First-principles data

At the revPBE+D3 level, Laves phase CsBi2 (Fd-3m, cubic) shows a V/N of 37.5 Å³ per atom.
According to DFT (LDA), Ba6BiB3S12 (P21/c) has a V/N of 23.7 Å³ per atom. Experiment gives it a volume of 25.68 Å³/atom (293 K, diffraction).
At the revPBE level, β-MgMoO4 (C2/m) shows a V/N of 14.3 Å³ per atom. In the lab, it shows a volume of 13.23 Å³/atom (293 K, diffraction).
According to optB86b-vdW, Li2In2GeSe6 (Cc, monoclinic) has a V/N of 25.9 Å³ per atom. Measurements on Li2In2GeSe6 (Cc) find a volume of 25.68 Å³/atom (296 K, diffraction).
At the HSE06+D3 level, B1 calcium monoselenide shows a V/N of 24.8 Å³ per atom.
At the HSE06+D3 level, calcium aluminum silicon nitride (CaAlSiN3) (Cc, monoclinic) shows a V/N of 11.4 Å³ per atom.
According to vdW-DF-cx, Heusler Co2TiSi has a V/N of 11.6 Å³ per atom.
At the LAK level, Sc3CrO6 (R-3, rhombohedral) shows a V/N of 11.6 Å³ per atom.
At the r²SCAN+D3 level, CeRhIn5 (P4/mmm, tetragonal) shows a V/N of 23.2 Å³ per atom.
According to DFT-PBE, LiAlSi2O6 (C2/c, monoclinic) has a V/N of 10.1 Å³ per atom. When LiAlSi2O6 (C2/c) is measured, the volume is 9.73 Å³/atom (297 K, diffraction).
According to DFT (r2SCAN), pyrite-type ruthenium diselenide has a V/N of 17.8 Å³ per atom. In the lab, it shows a volume of 17.42 Å³/atom (diffraction).
According to SCAN, h-lutetium manganite (P63cm, hexagonal) has a V/N of 11.8 Å³ per atom. As measured, it has a volume of 12.04 Å³/atom (diffraction).
At the PBE+U level, Co3S4 (Fd-3m) shows a V/N of 15.8 Å³ per atom. In experiments on it, the volume is 14.91 Å³/atom (diffraction).
According to MS2, L21 Cu2NiSn has a V/N of 13.4 Å³ per atom. In experiments on Cu2NiSn (Fm-3m), the volume is 13.26 Å³/atom (diffraction).
At the revPBE+D3 level, tetragonal BaO2 (I4/mmm) shows a V/N of 16.8 Å³ per atom. In experiments on it, the volume is 16.52 Å³/atom (diffraction).
According to BLYP, wolframite indium orthotantalate (P2/c, monoclinic) has a V/N of 12.8 Å³ per atom. As measured, it has a volume of 11.98 Å³/atom (diffraction).
At the r²SCAN+D3 level, uranium trisilicide (USi3) (Pm-3m, cubic) shows a V/N of 16.0 Å³ per atom. Experiment gives it a volume of 16.36 Å³/atom (diffraction).
At the r²SCANh level, Cs2AgF4 (Cmce, orthorhombic) shows a V/N of 21.2 Å³ per atom. Experiment gives Cs2AgF4 (I4/mmm) a volume of 21.27 Å³/atom (diffraction).
At the HSEsol level, cubic SrTiO3 (Pm-3m) shows a V/N of 11.5 Å³ per atom. Measurements on it find a volume of 11.91 Å³/atom (diffraction).
At the optB86b-vdW level, Heusler Ni2NbAl shows a V/N of 13.2 Å³ per atom.
According to vdW-DF3-opt2, aluminium tungstate (Al2W3O12) (Pbcn, orthorhombic) has a V/N of 15.5 Å³ per atom.
According to PET-OMATPES (a learned potential that was trained on r²SCAN), at its own relaxed structure and not DFT's, alpha-anhydrous beryllium sulfate has a V/N of 11.5 Å³ per atom. When it is measured, the volume is 11.59 Å³/atom (diffraction).
At the vdW-DF-cx level, Ag2PdO2 (Immm, orthorhombic) shows a V/N of 13.4 Å³ per atom. Experimentally, it has a volume of 13.56 Å³/atom (diffraction).
At the DFT (r2SCAN) level, manganic oxide (Mn2O3) (Pbca, orthorhombic) shows a V/N of 10.4 Å³ per atom. In experiments on Mn2O3 (Pbca), the volume is 10.43 Å³/atom (diffraction).